DFT results

formula & space group & case & method & result & measured \\
\hline
Cr2VWO8 & C2/m, no. 12 & - & r2SCAN+U & theoretical density 6.29 g/cm³ & - \\
Ba3In2S5Cl2 & Amm2, no. 38 & - & DFT-r2SCAN & theoretical density 4.17 g/cm³; formation energy with respect to competing phases 34 meV atom⁻¹; energy of cohesion 4.25 eV atom⁻¹ & - \\
EuCuTeF & P4/nmm, no. 129 & - & DFT-r2SCAN & volume per atom 20.2 Å³/atom & - \\
Pd2Si (palladium silicide) & I4/mmm, no. 139 & spin-unpolarized & DFT-r2SCAN & heat of formation -0.62 eV atom⁻¹ & Pd2Si (P-62m): formation enthalpy = -240 kJ/mol (298 K) \\
Ag2LaLuS4 & P-1 & - & DFT-r2SCAN & calculated band-gap energy 2.14 eV & - \\
Cu2AlBSe4 & I-4, no. 82 & - & DFT-r2SCAN & theoretical density 5.20 g/cm³; formation energy with respect to competing phases 34 meV atom⁻¹; energy of cohesion 3.92 eV atom⁻¹ & - \\
ZnMnO3 & R3c, no. 161 & - & DFT-r2SCAN & theoretical density 5.93 g/cm³; energy of cohesion 4.46 eV atom⁻¹ & - \\
Rb2Sn2O3 & R-3m & - & DFT-PBE & theoretical density 4.40 g/cm³; energy of cohesion 3.88 eV atom⁻¹ & - \\
HTB-FeF3 & Cmcm & - & r2SCAN+U & volume per atom 14.9 Å³/atom & FeF3 (R-3c): volume = 12.98 Å³/atom (diffraction) \\
Ni6SnS2 & I4mm, no. 107 & - & DFT-r2SCAN & volume per atom 13.1 Å³/atom & - \\
SrB2O4 & C2/c & - & r2SCAN+rVV10 & bulk modulus B_0 78 GPa & - \\
LiCo2As2 & I4/mmm & - & DFT-r2SCAN & volume per atom 14.8 Å³/atom & - \\
Ho2TeS2 & Immm, no. 71 & - & r2SCAN+rVV10 & volume per atom 29.2 Å³/atom & - \\
CaAc2Te2F4 & P-3m1, no. 164 & - & DFT-HSE06 & calculated band-gap energy 3.07 eV & - \\
FeClF & P2_1, no. 4 & - & r2SCAN+U & maximum magnetic moment on an individual atom 3.41 μB; saturation magnetic polarisation J_s 0.00 T; lowest energy among non-FM spin configurations, referenced to FM -16.6 meV per magnetic atom & - \\
MgNiSi & Cmcm & - & DFT-PBEsol & magnetization M 0.00 μB/atom & - \\
MgTiNi2 & Fm-3m & - & DFT-r2SCAN & shear modulus G 56 GPa; Young modulus 149 GPa & - \\
half-Heusler YbNiSb & - & - & DFT-r2SCAN & heat of formation -0.76 eV atom⁻¹ & - \\
GdGa3 & P6_3/mmc, no. 194 & - & DFT-r2SCAN & theoretical density 7.81 g/cm³; formation energy with respect to competing phases -5 meV atom⁻¹; energy of cohesion 3.71 eV atom⁻¹; DOS at the Fermi level 0.24 per eV per atom & - \\
KInBr2 & Pnma, no. 62 & - & r2SCAN+rVV10 & volume per atom 33.2 Å³/atom & - \\
NaBiV2O6 & P4mm, no. 99 & - & DFT-r2SCAN & magnetization M 0.20 μB/atom & - \\
SrB8O7N4 & C2, no. 5 & - & DFT-r2SCAN & shear modulus G 45 GPa; Young modulus 115 GPa & - \\
Mn(NH3)2S & Imm2 & - & r2SCAN+rVV10 & volume per atom 10.3 Å³/atom & - \\
HgZn2Cl6 & P1, no. 1 & - & r2SCAN+rVV10 & volume per atom 26.3 Å³/atom & - \\